With r2SCAN+rVV10, we obtain for RbLiAu2S2 [Cmme] a computed energy gap of 2.06 eV.

Calculations on barium metasilicate (BaSiO3) [Pnma] with DFT (PBE) yield a computed energy gap of 4.15 eV.

With hybrid DFT (HSE06), we obtain for Ra4SrUO8 [C2/m] a computed energy gap of 3.48 eV.

Calculations on LuAgOSe [P4/nmm] with hybrid DFT (HSE06) yield a computed energy gap of 1.87 eV.

With DD-r2SCANH with spin-orbit coupling, we obtain for LiScSe2 [P4_2/mmc] a computed energy gap of 1.74 eV.

Calculations on CaCo4O5 [R-3m] with r2SCAN+U yield a computed energy gap of 2.81 eV.

With DFT (r2SCAN), we obtain for NaLaTiO4 [P4/nmm] a computed energy gap of 3.02 eV.

With hybrid DFT (HSE06), we obtain for Lu3O4Cl [Cm] a computed energy gap of 5.34 eV.

Calculations on barium triselenide (BaSe3) [P-42_1m] with hybrid DFT (HSE06) yield a computed energy gap of 1.91 eV. Experimentally, BaSe3 (P-421m) has a band gap of 1.6 eV (powder, optical absorption edge).

Calculations on Li2BeH4 [I41/a] with DFT (r2SCAN) yield a computed energy gap of 4.40 eV.

With G0W0 with spin-orbit coupling, we obtain for TlLuS2 [R-3m] a computed energy gap of 1.94 eV.

Calculations on U2O4Br3Cl [C2/m] with r2SCAN+U yield a computed energy gap of 1.94 eV.

With DFT (r2SCAN), we obtain for RbGdSe2 [R-3m] a computed energy gap of 2.40 eV.

With PBE0, we obtain for PbFCl-type barium fluoride bromide a computed energy gap of 6.80 eV. Measurements on it find a band gap of 8.3 eV (excitation spectrum threshold).

Calculations on CuI [Pmm2] with hybrid DFT (HSE06) yield a computed energy gap of 1.09 eV. In the lab, CuI (cubic (Td)) shows a band gap of 3.12 eV (single crystal, direct).

Calculations on antifluorite Na2S [Fm-3m] with hybrid DFT (HSE06) yield a computed energy gap of 3.53 eV.

Calculations on LiMnGeF7 [C2] with r2SCAN+rVV10 yield a computed energy gap of 3.00 eV.

Calculations on Cs3Rb2Br2Cl3 [I4/mmm] with DD-r2SCANH with spin-orbit coupling yield a computed energy gap of 7.92 eV.

With DFT (r2SCAN), we obtain for K2NaBF6 [Fm-3m] a computed energy gap of 8.07 eV.

With r2SCAN+rVV10, we obtain for LaBi2 [Cmcm] a computed energy gap of 0.00 eV.

With HSEsol, we obtain for AgCuIn2Te4 [I-4] a computed energy gap of 0.99 eV.

Calculations on BaFeBO4 [P31c] with r2SCAN+U yield a computed energy gap of 3.10 eV.

Calculations on CuCdO2 [C2] with DFT (r2SCAN) yield a computed energy gap of 0.75 eV.

Calculations on ScNbO3 [Imm2] with DFT (r2SCAN) yield a computed energy gap of 0.38 eV.

Calculations on Tl4TeO5 [P1] with hybrid DFT (HSE06) yield a computed energy gap of 1.95 eV.

Calculations on NdFe4Sb12 skutterudite with DFT (r2SCAN) (remark: 4f levels left out) yield a computed energy gap of 0.00 eV.

With DFT (r2SCAN), we obtain for KScSiO4 [I-4] a computed energy gap of 5.04 eV.

Calculations on graţianite (Bi2MnS4) with DFT (r2SCAN) yield a computed energy gap of 1.31 eV.

With DD-r2SCANH with spin-orbit coupling, we obtain for K3Au3P2 [R-3m] a computed energy gap of 1.62 eV.

Calculations on SrHgF3 [P-3m1] with hybrid DFT (HSE06) yield a computed energy gap of 2.56 eV.

Calculations on SrSnS3 [Pnma] with hybrid DFT (HSE06) yield a computed energy gap of 1.60 eV.

With hybrid DFT (HSE06), we obtain for Pb3PO2F7 [Amm2] a computed energy gap of 5.78 eV.